Simulation summary

- CoPd3Cu2(100) slab (P4/mmm), terminated by 3 Pd over CoCu2: r2SCAN meta-GGA work function 4.44 eV
- spinel Sn3N4 (Fd-3m), (211) surface, ending in half a plane of Sn2N4 over N, from the bulk band edges: HSE06 hybrid DFT ionization energy 6.78 eV; vs experimental value: Sn3N4 (Fd-3m): ionisation energy 5.9 eV (film)